Calculated properties

- Ba2MnP2O8 (space group C2/m), -0.8% biaxial strain in the (001) plane: hybrid DFT (HSE06) computed band gap 3.50 eV
- Ba2NiP2 (space group No. 139), under an applied pressure of 3 GPa: hybrid DFT (HSE06) (remark: doubtful) computed band gap 0.59 eV
- C13H6F3I2N (space group No. 19), under an applied pressure of 6 GPa: HSE06+D3 computed band gap 2.50 eV
- TaMo3SSe7 (space group Pm): rev-vdW-DF2 computed band gap 0.00 eV
- Co3RuNi4Si4 (space group No. 2), +1% biaxial strain parallel to (100): hybrid DFT (HSE06) computed band gap 0.00 eV
- BaF2 (space group No. 129): DD-r²SCANH+SOC computed band gap 11.25 eV; vs measured: BaF2 (Fm-3m): band gap = 10.59 eV
- MgGa2SiAs4 (space group No. 42): LC-ωPBE computed band gap 6.02 eV
- MgCdNi4Ga2 (space group Cmmm): hybrid DFT (HSE06) computed band gap 0.00 eV
- TiSn2O6 (space group P-31m), P-31m order with 67% unlike pairs: SCAN computed band gap 2.71 eV
- CFN (space group No. 107), under an applied pressure of 4 GPa: HSE06+D3 computed band gap 7.66 eV
- TaSe2 (space group Fmm2), +1% biaxial strain in the (010) plane: HSE06+D3(BJ) computed band gap 0.00 eV; vs measured: unstrained TaSe2 (P63/mmc): band gap = 0 eV (a metal, no gap)
- ludlockite PbFe4As10O22, +1% biaxial strain parallel to (001): DFT (r2SCAN) (remark: not the ground state) computed band gap 0.93 eV
- Ag2SnSSe2 (space group No. 36), +2.25% shear, axes [010] and [100]: hybrid DFT (HSE06) computed band gap 0.92 eV
- LiLa2AgO2Se2 (space group No. 115), fixed LiLa2AgO2S2 cell: DSH computed band gap 3.66 eV
- PdNi2InSb (space group No. 156), +3% biaxial strain parallel to (0001): HISS+SOC computed band gap 0.00 eV
- C4H10Cl2N10Zn (space group C2/c): hybrid DFT (HSE06) computed band gap 5.73 eV
- AgF2 (space group Cmce): HSE06+D3(BJ) (remark: doubtful: a missing or small moment may come from starting with too little spin, or none) computed band gap 0.00 eV; vs measured: AgF2 (alpha-AgF2, Pbca): band gap = 2.2 eV (ceramic, spectroscopic ellipsometry)
- NiAgCu5 (space group R3m): DFT (r2SCAN) computed band gap 0.00 eV
- K4Au2PBi (space group No. 38), +1% [100] uniaxial strain: LMBJ computed band gap 1.72 eV
- Co3Ni3Sn2 (space group Pm): hybrid DFT (HSE06) computed band gap 0.00 eV
- InGa2Sc3N6 (space group No. 38), +1% biaxial strain parallel to (001): hybrid DFT (HSE06) computed band gap 1.37 eV
- HfCl4 (space group P2/c), +2% biaxial strain in the (001) plane: HSE06@PBE computed band gap 5.46 eV
- MgAg2MnO4 (space group P2/m): PBEsol+SOC computed band gap 0.34 eV
- InAl3Sb2As2 (space group R3m), -2.25% biaxial strain in the (0001) plane: DFT (r2SCAN) (remark: doubtful: the gap is so narrow that the bands may be crossed or inverted) computed band gap 0.11 eV
- BaCaPb4 (space group No. 62): HISS+SOC computed band gap 0.00 eV
- triclinic tetrathiafulvalene (C6H4S4), under an applied pressure of 1 GPa: r²SCAN+D3(BJ) computed band gap 1.71 eV
- Cd3SbI3 (space group No. 6): optB88-vdW computed band gap 0.74 eV
- FeIr2Al4 (space group No. 123): WC computed band gap 0.00 eV
- Ag4AlGa3Se8 (space group No. 5), fixed Ag4AlGa3S8 cell: N12-SX (remark: doubtful: the cells may differ in a second way, such as a distortion that only some of them made, so their differences needn't come from the stated change) computed band gap 2.08 eV
- MnAu3 (space group Pm-3m): WC (remark: not the ground state) computed band gap 0.00 eV
- Pt2RuNiSi4 (space group Pm): BLYP computed band gap 0.00 eV
- Li2AgAsI6 (space group R-3): PBE0 computed band gap 3.13 eV